Computed values

Formula & Symmetry & System & experiment & Theory & Remark & Result \\
\hline
Cs4SnPb3Br12 & Im-3m & - & - & MACE-MPA-0 (machine-learned potential) & - & B$_0$ 20 GPa \\
NbBiPb$_2$O$_6$ & Amm2 & - & - & DFT-r2SCAN & - & enthalpy of formation -1.8 eV atom⁻¹ \\
PSeS & C2/m & - & - & PBE+D3(BJ) & - & ρ 3.802 g cm⁻³; ⟨d$_{NN}$⟩ 2.220 angstrom; cell length a 14.60 angstrom; b 3.619 angstrom; cell length c 11.16 angstrom; angle between the a and c axes of the conventional cell 122.7 degrees \\
PbCuCoCr & F$\bar{4}$3m & - & - & DFT-PBEsol & - & density of states within about 0.2 eV of the Fermi energy 1.233 states/eV per atom; Fermi velocity averaged over the Fermi surface 2.344 10⁵ m/s; spin polarization near the Fermi level 45.45 %; largest local magnetic moment (spin contribution) 3.053 Bohr magnetons \\
TiZrPb$_2$O$_6$ & Pmm2 & - & - & MACE-MPA-0+D3(BJ) (machine-learned potential) & - & cell volume per atom 14 Å³ per atom \\
orthorhombic perovskite TaNaO$_3$ & Pnma & under uniaxial strain of -2% in the [001] direction & - & DFT-PBE & without LO-TO splitting & ω$_{max}$(Γ) 919 cm^-1 \\
Mn2AsPS6 & - & sheet & - & DFT (LDA) & - & magnetic moment 0.4 μB per atom \\
MoCrN$_2$ & Cm & (100) plane strained biaxially by +2.4% & - & SevenNet-l3i5 (machine-learned potential) & - & cell volume per atom 10 Å³ per atom \\
WNb$_2$Ti$_3$N$_6$ & Cmmm & - & - & revTPSS & doubtful: it includes the strain energy of another functional's geometry & enthalpy of formation -1.2 eV atom⁻¹ \\
Ge2Si & Fm-3m & on the lattice of Ni2Si & - & PET-OMat-S (machine-learned potential) & - & lowest zone-center optical phonon frequency (negative if imaginary) 282.4 cm^-1 \\
AuNaSe & P4/nmm & - & - & PET-OMat-S (machine-learned potential) & - & lowest zone-center optical phonon frequency (negative if imaginary) -77.70 cm^-1 \\
Co$_6$MoW & P$\bar{6}$m2 & - & - & DFT-PBEsol & - & enthalpy of formation -0.1 eV atom⁻¹ \\
SiSn & I$\bar{4}$m2 & - & - & DFT (LDA) & - & cell volume per atom 21 Å³ per atom \\
TiTe2 & Fd-3m & - & TiTe2 (CdI2 type, P-3m1): density 6.26 g/cm³ (X-ray diffraction) & DFT-PBEsol & - & ρ 6.393 g cm⁻³; ⟨d$_{NN}$⟩ 2.748 angstrom; cell length a 10.80 angstrom; average nearest-neighbor distance at the 6-coordinate Ti site 2.748 angstrom \\
Li2PbSnTe4 & I-4 & - & - & DFT-PBEsol & doubtful: the gap is so narrow that the bands may be inverted & hole effective mass m$_h$* harmonically averaged over directions 0.671 m₀ \\
zincblende GaP & F$\bar{4}$3m & - & volume 20.24 Å³/atom (diffraction) & RPBE+D3 & - & cell volume per atom 21 Å³ per atom \\
Al3P2As & Cm & - & - & r2SCAN+D3(BJ) & - & calculated electronic band gap 2.2 eV \\
Si$_3$CGe$_2$ & I$\bar{4}$m2 & - & - & DFT-PBE & - & cell length a 3.655 angstrom; cell length c 15.81 angstrom; ρ 3.798 g cm⁻³; ⟨d$_{NN}$⟩ 2.213 angstrom \\
Zn$_4$MgCaAs$_4$ & P2/m & (001) plane strained biaxially by -2.4% & - & PET-OMAD-S (machine-learned potential) & - & cell volume per atom 19 Å³ per atom \\
CrNb$_2$N$_3$ & Immm & - & - & WC & - & density of states within about 0.2 eV of the Fermi energy 0.542 states/eV per atom; spin polarization near the Fermi level 40.67 %; largest local magnetic moment (spin contribution) 2.222 Bohr magnetons \\
Ag2Cr5Ge4O14 & P1 & - & - & DFT-r2SCAN & - & magnetic moment 0.2 μB per atom \\
VMoS$_4$ & P$\bar{6}$m2 & under uniaxial strain of +2% in the [1$\bar{1}$00] direction & - & PBE+D3(BJ) & - & cell length a 3.187 angstrom; cell length c 11.79 angstrom; ρ 4.462 g cm⁻³; ⟨d$_{NN}$⟩ 2.370 angstrom; shortest V–X distance (X in the first shell) 2.343 angstrom; distance from vanadium to the furthest atom in its first coordination sphere 2.359 angstrom \\
alpha-Ta$_2$C & - & (0001) plane strained biaxially by +1% & - & MS2 & doubtful & Fermi velocity averaged over the Fermi surface 4.251 10⁵ m/s \\
MnTiSr$_2$O$_6$ & P4/mmm & - & - & AM05 & not the ground state; doubtful: it includes the strain energy of another functional's geometry & enthalpy of formation -2.8 eV atom⁻¹ \\